Computed values

Calculations on an isolated sheet of BiIn2SbTe6 (-1% uniaxial strain along the shortest lattice vector) with GGA-PBE (remark: doubtful) yield an electron affinity of 5.01 eV.
With GGA-PBE, we obtain for Li2NbSbO6 (R3) (R3 atomic arrangement with 100% mixed pairs) a calculated band gap of 2.95 eV.
With GGA-PBE, we obtain for β-NaS ([0001] axis strained uniaxially by +0.5%) a length of lattice vector a of 4.504 Å, a unit cell dimension c of 10.33 Å, a mass per unit volume of 2.015 g/cm3, an average nearest-neighbor distance of 2.540 Å, a d_min(S–first shell) of 2.170 Å and a longest S bond length in the first coordination shell of 2.170 Å. When unstrained NaS (β, Li2O2 type, P63/mmc) is measured, the density is 2.05 g/cm³. When unstrained NaS (P63/mmc) is measured, a = 4.494, c = 10.228 Å (X-ray rotation and powder photographs).
With RPBE, we obtain for Tl2SnCl6 (Fm-3m) (pressure: 1 GPa) an electron band mass of 0.41 mₑ.
Calculations on GeSiO4 (P321) with LAK (remark: doubtful: it includes the strain energy of another functional's geometry) yield a formation energy of -2.43 eV atom⁻¹.
With rev-vdW-DF2, we obtain for SnBi4Te7 (P-3m1) (biaxial ε∥ = +3.6%, (0001) plane) an out-of-plane strain normal to (0001) of -4.088 %.
Calculations on W2AlN (P6_3/mmc) (biaxial ε∥ = -3%, (11-20) plane) with GGA-PBE yield a length of lattice vector a of 2.799 Å, a unit cell dimension c of 14.44 Å, a mass per unit volume of 13.43 g/cm3, an average nearest-neighbor distance of 2.298 Å, a d_min(Al–first shell) of 2.713 Å and a longest Al bond length in the first coordination shell of 2.938 Å.
Calculations on TiVO4 (I-4m2) with GGA-PBE (remark: doubtful: it includes the strain energy of another functional's geometry) yield a formation energy of -2.64 eV atom⁻¹.
Calculations on cubic BaMoO3 with GGA-PBE yield a length of lattice vector a of 4.073 Å, a mass per unit volume of 6.914 g/cm3 and an average nearest-neighbor distance of 2.205 Å. When it is measured, a = 4.04 Å (perovskite type) and the density is 7.08 g/cm³ (cubic perovskite, theoretical density).
Calculations on CsRbPdHgI6 (P4_2/mmc) with MACE-MPA-0 (machine-learned potential) yield a max. Γ phonon freq. (computed cell) of 187.1 cm-1 and a relative energy vs. I-4m2 ordering of -0.054 meV per atom.
Calculations on Rb2CaNiF6 (R-3m) with r²SCAN yield a net magnetization of 0.20 Bohr magnetons per atom.
With LAK, we obtain for TiTaNbN3 (Imm2) a formation energy of -1.28 eV atom⁻¹.
Calculations on Pb3Zr2TiO9 (Amm2) (biaxial ε∥ = -3%, (100) plane) with GGA-PBE yield a calculated band gap of 2.73 eV.
With GW (G0W0 from LDA), we obtain for 3C-SiC (F-43m) (+1.5% biaxial strain in the (001) plane, other dimensions held) a calculated band gap of 2.13 eV. Experimentally, unstrained SiC (3C, F-43m) has a band gap of 2.39 eV.
Calculations on PtNi3Si4 (Pm) (biaxial ε∥ = -2.4%, (001) plane) with PW91 yield a D(E) averaged from about 0.4 eV below to about 0.4 eV above EF of 0.300 states/eV per atom.
With GGA-PBEsol, we obtain for HfVTi2O8 (Cmm2) (biaxial ε∥ = +0.5%, (100) plane) an atomic volume of 10.9 A^3/atom.
Calculations on LuScSi2O7 (C2) (pressure: 4 GPa) with HSE yield a calculated smallest direct gap of 6.781 eV.
Calculations on hcp Ag (P63/mmc) with GGA-PBEsol yield an atomic volume of 16.7 A^3/atom. In the lab, Ag (P63/mmc) shows a volume of 17.81 Å³/atom (diffraction).
With GGA-PBE, we obtain for GeSiS4 (I-4) (+3.6% uniaxial strain along [110], other dimensions held) an electron band mass of 1.36 mₑ.
With r²SCAN, we obtain for SrCr2Ga2O7 (C2/c) a maximum local spin moment of 2.850 Bohr magnetons.
With LDA+U, we obtain for Cu2CdSnO4 (P4mm) (remark: doubtful) a net magnetization of 0.00 Bohr magnetons per atom.
With PBE+U, we obtain for Gd2Au7AlP3 (I-4m2) a maximum local spin moment of 6.920 Bohr magnetons.
Calculations on KAgTe (P4/nmm) ([100] axis strained uniaxially by +1.5%) with HSE03 yield a calculated band gap of 1.42 eV.
With PBE+D3(BJ), we obtain for W2S3Se (Cm) (at 1 GPa) a longest W bond length in the first coordination shell of 2.528 Å and a (V − V0)/V0 of -1.860 %.